DFT results

1. PbAgBrCl2 (space group Pm): WC (remark: doubtful: it includes the strain energy of another functional's geometry) formation energy referenced to the Pm phases of AgPbBr3 and AgPbCl3 -1.954 meV atom⁻¹
2. Al2InB2As5 (space group Cm): r2SCANh theoretical energy gap 1.10 eV
3. Ru2La2GeSi (space group P4mm): optB88-vdW V/N 22.1 Å^3/atom
4. ordered InAs0.8Sb0.2 (space group R3m): r2SCAN lattice parameter a 4.383 angstrom, cell parameter along the c axis 53.74 angstrom, ρ 5.546 g/cm³, average nearest-neighbor distance 2.660 angstrom
5. AgNCO (space group Cmcm), +1% biaxial strain in the (100) plane: HSE06+D3 (remark: doubtful: it relaxed to a cell whose proportions differ from the given one's by over 8%) V/N 15.9 Å^3/atom
6. hawleyite (CdS), sheared by +4.5% between the [001] and [110] axes: PBEsol (remark: doubtful) static dielectric constant κ 9.9 [expt.: unstrained CdS (wurtzite, zincblende): static permittivity 8.9 (300 K)]
7. VN (space group P-62m): LDA E_f -1.43 eV per atom [expt.: VN (Fm-3m): formation enthalpy -52 kcal/mol (298 K)]
8. PbSnSrRb2Se4 (space group Cm): PET-MAD-S 1.6 (machine-learned potential) bulk modulus 20 GPa
9. Al2In3AsSb4 (space group R3m), external pressure of 2 GPa: r2SCAN (remark: without LO-TO splitting) highest Γ-point phonon frequency 362 1/cm
10. CuAl2AsS2 (space group I-4m2): PBEsol hole effective mass (harmonic mean over directions) 0.449 m₀, Voigt–Reuss–Hill shear modulus 35.74 GPa, Young's modulus E in the Hill approximation 93.70 GPa, elastic stiffness coefficient c11 146.7 GPa, elastic stiffness coefficient c12 38.37 GPa
11. SbS2 (space group P21): DD-RSH-CAM+SOC theoretical energy gap 1.63 eV
12. YLaRbKTe3S (space group Pm): r2SCAN+rVV10 hole effective mass (harmonic mean over directions) 0.500 m₀, formation energy referenced to the P2/m phases of KRbLaYTe4 and KRbLaYS4 14.19 meV atom⁻¹
13. AlZnPd2 (space group P4/mmm): r2SCAN electronic DOS in a window of about ±0.2 eV centered on the Fermi energy 0.343 states/eV per atom, average v_F 8.563 10⁵ m/s, directionally averaged bare plasma frequency 7.484 eV, Drude ħω_p (ab-plane component) 7.373 eV, Drude ħω_p (c-axis component) 7.702 eV, direction-averaged resistivity scaling figure of merit (ρ_0λ) 8.435 10⁻¹⁶ Ω m²
14. In2TeN (space group P4/mmm): PBEsol electronic DOS in a window of about ±0.4 eV centered on the Fermi energy 0.285 states/eV per atom, Voigt–Reuss–Hill shear modulus 35.78 GPa, Young's modulus E in the Hill approximation 91.43 GPa, highest Γ-point phonon frequency of the simulation cell 216.6 1/cm, ν_H 0.278, longitudinal wave velocity of the polycrystalline aggregate 4.065 km/s
15. Al4InCuY (space group P4/mmm): HSE06 theoretical energy gap 0.00 eV
16. Li2AuH5 (space group I4mm): CAM-B3LYP theoretical energy gap 3.55 eV
17. AgAlSe2 (space group P3m1), -1.5% biaxial strain in the (0001) plane, other dimensions held: HSE06 theoretical energy gap 1.90 eV [expt.: unstrained AgAlSe2 (chalcopyrite, I-42d): band gap 2.55 eV]
18. AlNi2Mg (space group Fm-3m): SG4 minimum optical phonon frequency ω_min at the Γ point (imaginary modes negative) 163.8 1/cm
19. HfNb3AuIn (space group P1): PBEsol E_f -0.14 eV per atom
20. Pt2Mo-type Ni2Mo (space group Immm), -1.5% biaxial strain parallel to (001): PET-OMAD-S (machine-learned potential) minimum optical phonon frequency ω_min at the Γ point (imaginary modes negative) 179.9 1/cm
21. Bi2Ca2Sr2S (space group I4/mmm): r2SCAN-L V/N 33.7 Å^3/atom
22. CsSnCl3 (space group Pnma): PBEsol transverse sound velocity v_t of the polycrystalline aggregate 1.426 km/s, θ_D from the mean sound velocity 151.0 K
23. Mg2Ti3 (space group R-3m), -0.8% biaxial strain parallel to (0001): r2SCAN electronic DOS in a window of about ±0.2 eV centered on the Fermi energy 1.021 states/eV per atom, spin polarization near E_F -3.75 %, max. atomic spin moment m_s 1.052 Bohr magnetons, strain energy E_s 1.142 meV atom⁻¹, average in-plane normal stress (+ tensile, − compressive) -1.226 GPa
24. Pt2PdK2Te4 (space group Fmmm): LDA (remark: doubtful: it relaxed to a cell whose proportions differ from the given one's by over 8%) V/N 27.5 Å^3/atom
25. Zr2AgAuZn2 (space group P-6m2), at 7.5 GPa: r2SCAN+rVV10 electronic DOS in a window of about ±0.2 eV centered on the Fermi energy 0.494 states/eV per atom
26. zincblende BP (space group F-43m): WC theoretical minimum direct band gap 3.397 eV [expt.: BP (F-43m): smallest direct gap 4.25 eV (film, photo- and electroreflectance)]
27. Mo3SSe2Te3 (space group P3m1): r2SCAN+rVV10 E_f -0.35 eV per atom
28. Ca3Hf2O7 (space group I4/mmm): SevenNet-0 (machine-learned potential) V/N 14.2 Å^3/atom
29. Ag3K3AsP (space group R3m): r2SCAN+D4 mean high-frequency relative permittivity 7.137, zero-frequency electronic refractive index (directional average) 2.671
30. NaH2N (space group P-421m), -1% biaxial strain parallel to (001): PBEsol+D3(BJ) V/N 8.6 Å^3/atom [expt.: unstrained NaH2N (Fddd): volume 11.79 Å³/atom (diffraction)]
31. Pd3NiRu4P4 (space group P-43m): BEEF-vdW V/N 14.4 Å^3/atom
32. ordered Al0.5Ga0.5Te (space group P4/mmm): HSE06 theoretical energy gap 0.00 eV